First-principles data

PbBa$_3$O$_4$ in Amm2, no. 38 was studied in SCAN, where its E$_{form}$ equals -2.48 eV/atom. K$_3$AsP$_2$ in C2/c, no. 15 (+0.8% uniaxial strain along [100]) was studied in optPBE-vdW, where its V/N equals 33.4 A^3/atom. vanadium ditelluride in P-6m2, no. 187 was studied in r2SCAN+rVV10, where its E$_{form}$ equals -0.40 eV/atom. Experiment gives unstrained LaCN2Cl (P21/m) a volume of 15.92 Å³/atom (diffraction). Within MACE-MPA-0 (machine-learned potential), LaCN$_2$Cl in P2$_1$/m, no. 11 (-1.2% biaxial strain in the (001) plane) is found to have a V/N of 15.8 A^3/atom. Within DFT-PBEsol, Mn2O3 in Ia-3 is found to have a net magnetic moment μ of 1.60 μ_B/atom. AuLaO$_2$ in Pnnm, no. 58 (+1.5% biaxial strain in the (010) plane) was studied in hybrid DFT (HSE06), where its unit cell dimension a equals 5.657 Å, its lattice constant b equals 6.387 Å, its lattice parameter c equals 3.866 Å, its density equals 8.747 g/cm3, its average distance from each atom to its closest neighbor equals 2.119 Å and its minimum distance from Au to its nearest neighbors equals 2.001 Å. When NbCuO3 (monoclinic, C2/m) is measured, the band gap is 2.0 eV. NbCuO$_3$ in P2$_1$/c, no. 14 was studied in evGW@r2SCAN, where its computed band-gap energy equals 1.58 eV. Within DFT (r2SCAN), RhIrV$_2$ in Cmmm, no. 65 is found to have a V/N of 13.5 A^3/atom.